DFT results

## Sr<sub>5</sub>Al<sub>6</sub> (P-6m2, No. 187)
GGA-PBEsol results
density of states within about 0.4 eV of the Fermi level: 0.618 states/eV per atom

## CsLi<sub>2</sub>H<sub>3</sub>O<sub>3</sub> (P2<sub>1</sub>/m, No. 11), phosphorus on the oxygen site (site 2 of 3), 16.7% P-doped
TASK results
net spin moment of the cell: 1 μB
largest spin moment on one atom: 0.397 μB

## A15 Ta3Au (Pm-3n), Hf substituting for Ta, 1 in 24
r²SCAN results
lattice constant a: 5.220 Å
mean distance from the doped site to its 14 nearest neighbours: 3.056 Å
change in volume per atom: 0.524 %

## Cd4ZnS4Se (Imm2), (010) surface, 6.1 Å film
r²SCAN results
ionization energy: 5.86 eV

## BaSr<sub>2</sub>Mn<sub>2</sub>Si<sub>4</sub>O<sub>14</sub> (C2, No. 5), neutral silicon vacancy (site 2 of 2), 46-atom supercell
r²SCAN results
remark: doubtful
net spin moment of the cell: 12 μB
largest spin moment on one atom: 3.390 μB

## RbGdO<sub>2</sub>(11-20) surface (R-3m, No. 166), 5.3 Å slab
GGA-PBEsol results
mean distance to the nearest neighbour: 2.385 Å
distance between the film's outermost nuclei: 3.984 Å
shortest distance between two atoms: 2.168 Å

## CaMnIrO<sub>4</sub> (P2/m, No. 10)
HSE results
remark: doubtful
theoretical band gap: 1.23 eV

## beta-YF3-type gadolinium(III) fluoride(010) surface, 10.4 Å slab
HSE results
theoretical band gap: 8.98 eV
expt.: GdF3 (Pnma): band gap = 11.0 eV (film)

## Ca<sub>4</sub>IrO<sub>6</sub> (R-3c, No. 167), zirconium on the calcium site (6-fold site), 1 in every 16 substituted
GGA-PBEsol results
net spin moment of the cell: 1.999 μB
largest spin moment on one atom: 0.450 μB

## In6Se5S (P3m1), Cd substituting for In (site 2 of 6), 1 in 18
DD-RSH-CAM results
remark: doubtful
net spin moment of the cell: 1 μB

## BaSr2Ga2Si2 (Immm), (100) surface, 10.4 Å film
r2SCAN+SOC results
density of states within about 0.2 eV of the Fermi level: 0.740 states/eV per atom

## YRuIrSi<sub>2</sub> (I-4m2, No. 119), palladium on the ruthenium site, 20% Pd-doped
HISS results
density of states within about 0.4 eV of the Fermi level: 0.238 states/eV per atom

## LaPtPdIn(11-20) surface (P-6m2, No. 187), 4.6 Å slab
r2SCAN+SOC results
density of states within about 0.2 eV of the Fermi level: 0.454 states/eV per atom

## ordered InP<sub>0.625</sub>As<sub>0.375</sub> (P3m1, No. 156), neutral indium vacancy (site 2 of 8), 48-atom simulation cell, with respect to the elemental phases
r²SCAN results
formation energy: 3.93 eV

## Li<sub>2</sub>HfTeO<sub>6</sub> (R3, No. 146), phosphorus on the oxygen site (4-fold site), 1 in every 24 substituted
EV93 results
theoretical widest gap near the Fermi level: 1.299 eV
theoretical gap between filled and empty levels: 1.299 eV
expt.: undoped Li2HfTeO6 (R3): band gap = 3.98 eV (powder)

## Ba<sub>2</sub>HgAs<sub>2</sub> (Cmc2<sub>1</sub>, No. 36)
GGA-PBEsol results
volume: 31.4 Å³/atom